Compound; Symmetry; Case; Theory; Calculated minimum direct band gap [eV]; measured
rhombohedral Zn3BeTe4; R3m; +2.25% shear strain between [1-100] and [0001]; HISS+SOC; 2.643; -
Cu2InGaSe2S2; Fmm2; -2.25% uniaxial strain along [010]; B1WC; 1.062; Cu2InGaSe2S2 (alloy, I-42d): band gap = 1.56 eV (nanostructure, 295 K, optical absorption)
monoclinic NaSiH; P21/m; -; WC; 0.387; -
orthorhombic Cs3FrBr4; Cmmm; -; PBEsol+D4+SOC; 4.003; -